How well do first-principles methods describe Lu2Pd2In (P4/mbm)?

Debye temperature
- calculated, r²SCAN: 226 K
- experiment: 190 K (polycrystal, calorimetric, low-temperature specific heat)